YFeGe2 (R-3m), neutral vacancy on the yttrium sublattice, 32-atom supercell, elemental reference states / DFT-PBEsol (remark: not the ground state; doubtful) / formation energy 3.42 eV
(10-10) Mn3Ni surface (P63/mmc), film 8.5 angstroms in thickness / PET-OMat-S (machine-learned potential) / surface energy 2.61 J/m2
(1 1 0) Cr4Al surface (I4/m), film 18.1 angstroms in thickness / HSE03 / calculated band gap 0.00 eV
WPd2 (I4/mmm) / EAM (force field) / shear modulus (Hill average) 28.63 GPa / Young's modulus (Hill average) 80.68 GPa / elastic constant C11 232.2 GPa / elastic constant C12 88.07 GPa / elastic constant C13 129.1 GPa / elastic constant C33 176.8 GPa
1T-platinum diselenide, neutral platinum self-interstitial, supercell of 27 atoms / r²SCAN+D3(BJ)-ATM / density of states within about 0.4 eV of the Fermi level 0.291 states/eV per atom
(1 1 0) Fe3Al2B2 surface (Cmmm), film 5.7 angstroms in thickness / DFT-r2SCAN / calculated band gap 0.00 eV
Sn2TiO4 (P42/mbc), Si substituting for Ti, 1 in 4 / DFT-r2SCAN / calculated widest gap near the Fermi level 1.204 eV / calculated gap between filled and empty levels 1.204 eV [lab value: Sn2TiO4 (P42/mbc): optical gap = 1.5 eV (roughly, the onset of the photovoltage, at an unstated temperature, by surface photovoltage spectroscopy, on a powder)]
(11-20) SrCu2Se2 surface (P-3m1), film 8.2 angstroms in thickness / HISS+SOC / calculated smallest direct gap 2.253 eV
Nb2W5 (R-3m), (0001) surface, 19.3 Å film / DFT-PBEsol / density of states within about 0.2 eV of the Fermi level 0.662 states/eV per atom
AlB2P3 (Pmm2), neutral vacancy on the phosphorus sublattice (next to 4 B), 48-atom supercell, elemental reference states / DFT-HSE06 (remark: doubtful: it includes the strain energy of another functional's geometry) / formation energy 5.56 eV
RhNi4 (I4/mmm) / optPBE-vdW (remark: doubtful: it includes the strain energy of another functional's geometry) / formation energy 0.06 eV/atom
BiNbO4 (bismuth niobate) (C2/c) / MACE-MPA-0 (machine-learned potential) / lowest optical phonon at the zone centre (negative if imaginary) 70.39 cm⁻¹
h-ditungsten trinitride, phosphorus-on-nitrogen substitution (3-fold site), substitution level 1/24 / r²SCAN+rVV10 / lattice constant a 2.891 Å / lattice constant c 15.55 Å / mean distance from the doped site to its 3 nearest neighbours 2.460 Å / change in volume per atom 1.240 %
Y2MnPt3Al4 (C222), thallium-on-aluminum substitution (site 2 of 3), substitution level 1/12 / DFT-PBEsol / substitution energy 1.96 eV
C40 TiSi2 (P6222), (0001) surface, 6.5 Å film / PET-OMAD-S (machine-learned potential) / surface energy 2.01 J/m2
(11-20) FePt2Ni2 surface (R3m), film 6.6 angstroms in thickness / PET-OMat-S (machine-learned potential) / surface energy 2.21 J/m2
CaMg5Sc4 (P4/mmm), neutral vacancy on the magnesium sublattice (site 2 of 3), 40-atom supercell, elemental reference states / DFT (LDA) (remark: doubtful: it includes the strain energy of another functional's geometry) / formation energy 1.65 eV
Y2Ir3Zn (R-3m), neutral Ir-on-Y antisite, 24-atom cell, from the pure elements / DFT-r2SCAN / formation energy 2.65 eV
ordered In0.75Ga0.25Se (Cm), atomically thin sheet, layer count 2 / TASK / hole mass (harmonic mean over directions) 5.612 m_e
(1 0 0) Cu8P surface (I4/mmm), film 15.1 angstroms in thickness / TM / density of states within about 0.2 eV of the Fermi level 0.351 states/eV per atom
(1 0 0) Hf4RhPd surface (Cmmm), film 4.6 angstroms in thickness / DFT-PBEsol / surface energy 1.99 J/m2
(0 1 0) CuGeNO surface (Pmc21), film 6.7 angstroms in thickness / DFT-HSE06 / calculated band gap 2.24 eV
Nb8Cu (Fmmm) / r²SCAN+SOC / density of states within about 0.4 eV of the Fermi level 1.020 states/eV per atom
(0 0 1) epsilon-iron monosilicide surface, film 6.6 angstroms in thickness / DFT-r2SCAN / work function 4.36 eV
tetragonal strontium hafnate, titanium-on-strontium substitution, substitution level 1/8 / DFT (LDA) / net spin moment of the cell 2 μB / largest spin moment on one atom 1.390 μB
kieserite-type H2NiSeO5 / rSCAN / largest spin moment on one atom 1.698 μB
ordered ZrMoSi0.5Ge0.5 (P21/m) / r²SCAN+SOC / calculated band gap 0.00 eV
ilmenite nickel titanium oxide, scandium-on-titanium substitution, substitution level 1/8 / DFT-PBEsol (remark: not the ground state) / substitution energy 0.37 eV
Nb2Co2In (P4/mbm), (100) surface, 7.0 Å film / vdW-DF (remark: doubtful: it includes the strain energy of another functional's geometry) / surface energy 2.03 J/m2
CsRbPdSe2 (Imm2), (100) surface, 3.8 Å film / DFT-r2SCAN / electron affinity 3.05 eV
Sn2HgS3 (I4/mmm), neutral sulfur on the tin site, 30-atom supercell, elemental reference states / r²SCAN+SOC (remark: doubtful: it includes the strain energy of another functional's geometry) / formation energy 1.41 eV
Fe5Ga3 (Cmmm), Ru substituting for Fe (site 1 of 3), 20% Ru / DFT-r2SCAN / density of states within about 0.4 eV of the Fermi level 0.554 states/eV per atom / spin polarisation near the Fermi level -33.72 % / net spin moment of the cell 11.25 μB / largest spin moment on one atom 2.867 μB